First-principles data

formula & space group & system & theory & result & experiment \\
\hline
Mo2CrN3 & P-6m2 & - & PBEsol & unit-cell edge length a 2.797 Å; length of lattice vector c 8.196 Å; D_calc 8.551 g/cm³; average nearest-neighbor distance 2.100 Å & - \\
TiNiSi4 & R-3m & - & PBEsol & electronic DOS in a window of about ±0.2 eV centered on the Fermi energy 0.340 states/eV per atom & - \\
InAlO3 & R-3c, rhombohedral & - & PBEsol & electron band mass 0.26 mₑ & - \\
Cd2MnSeTe2 & Imm2, orthorhombic & -1% biaxial strain in the (001) plane & MACE-MPA-0 (machine-learned potential) & strain-induced change in total energy 0.828 meV/atom; average in-plane stress (tensile positive) -0.403 GPa & - \\
diamond cubic tin & - & - & PBE & mean atomic volume 36.9 A^3/atom & volume = 34.19 Å³/atom (diffraction) \\
WGe2SiO8 & C2/m, monoclinic & - & LDA & formation energy from the elements -2.24 eV atom⁻¹ & - \\
cubic BaTiO3 & Pm-3m & at 1.5 GPa & PBE & mean atomic volume 12.9 A^3/atom & BaTiO3 (Pm-3m) at ambient pressure: volume = 12.86 Å³/atom (diffraction) \\
lanthanum lutetium oxide & P3m1, trigonal & +2.4% biaxial strain in the (0001) plane & PBE & unit-cell edge length a 3.854 Å; length of lattice vector c 5.837 Å; D_calc 8.001 g/cm³; average nearest-neighbor distance 2.286 Å; shortest La–neighbor distance in the first coordination shell 2.381 Å; strain perpendicular to the (0001) plane -2.650 % & - \\